Simulation summary

KO2STa (#123) by SevenNet-l3i5 (machine-learned potential) => mean atomic volume 16.3 A^3/atom
Co2GdSi2 (#139) by PBE => mean atomic volume 14.9 A^3/atom
Au2HfS3 (#9) by PET-OMat-S (machine-learned potential) => mean atomic volume 29.3 A^3/atom
Y3ScIn4Al4N12 (P3m1) by PBEsol => mean atomic volume 11.5 A^3/atom
Si4TaTiZr2 (#25), +2.4% [010] uniaxial strain by PBE => mean atomic volume 16.7 A^3/atom
Al2AsN (#123), -1.5% [100] uniaxial strain by PET-MAD-S 1.6 (machine-learned potential) => mean atomic volume 13.4 A^3/atom
Sc6Al2CN (Fm-3m) by PET-OMat-S (machine-learned potential) => mean atomic volume 17.8 A^3/atom
ordered Cd0.375Zn0.625 (#25), at 9 GPa by PBEsol => mean atomic volume 15.2 A^3/atom
ZrSi2O6 (C2) by PBE => mean atomic volume 16.3 A^3/atom
Ag4Bi (#68), at 1 GPa by PBE => mean atomic volume 21.7 A^3/atom
MnFePtNi (Cmmm), at 1.5 GPa by LDA => mean atomic volume 11.5 A^3/atom
CoO2Zn (#156), (0001) plane strained biaxially by +2.4% by PET-OMat-S (machine-learned potential) => mean atomic volume 12.7 A^3/atom
Al2Co4NbTi (#115), (001) plane strained biaxially by +1% by PBE => mean atomic volume 13.0 A^3/atom
Ga5N2P2As (R3m), -2% uniaxial strain along [0001] by PBE => mean atomic volume 17.5 A^3/atom
Ta5WC2N4 (Cm) by PBE => mean atomic volume 11.6 A^3/atom
B8Ta3V3 (#8) by MACE-MPA-0 (machine-learned potential) => mean atomic volume 9.6 A^3/atom
IrPtSi4Ti2 (#6), -0.5% [010] uniaxial strain by PBE => mean atomic volume 14.6 A^3/atom
Zr2CN (P4/mmm) by SevenNet-0 (machine-learned potential) => mean atomic volume 12.8 A^3/atom
AlNbO6Pb2 (#38), Amm2 chemical order, 67% hetero-pairs by PBE => mean atomic volume 12.6 A^3/atom
InAl3P4 (Amm2) by PBE => mean atomic volume 22.1 A^3/atom
Pt3Se8Sn (#12), (100) plane strained biaxially by +1% by PBE+D3(BJ) => mean atomic volume 21.1 A^3/atom
fluorite zirconium dioxide by PBEsol => mean atomic volume 10.8 A^3/atom; vs experiment: volume 10.99 Å³/atom (diffraction)
zinc-blende cadmium sulphide by PBE+D3(BJ) => mean atomic volume 24.9 A^3/atom; vs experiment: volume 24.81 Å³/atom (diffraction)
BaTiO3 (Amm2) by PBE => mean atomic volume 13.4 A^3/atom; vs experiment: volume 12.85 Å³/atom (diffraction)
Cd3ZnS2Se2 (I4/mmm) by PBE => mean atomic volume 21.3 A^3/atom
PSbScTa (#187), -1.2% [0001] uniaxial strain by PBEsol => mean atomic volume 19.5 A^3/atom
ScFe5 (P6/mmm) by PBE => mean atomic volume 13.3 A^3/atom
Hf3TiC4 (P4/mmm) by PBE => mean atomic volume 12.0 A^3/atom
Cl3CuNa2 (#164) by optB88-vdW => mean atomic volume 20.3 A^3/atom
AlLa2PtSn2 (#44), (001) plane strained biaxially by +1.6% by PBE => mean atomic volume 27.4 A^3/atom
AlB2P3 (#63), at 3 GPa by LDA => mean atomic volume 15.3 A^3/atom
As3Sn4 (#166) by PET-OMat-S (machine-learned potential) => mean atomic volume 26.3 A^3/atom; vs experiment: volume 24.76 Å³/atom (diffraction)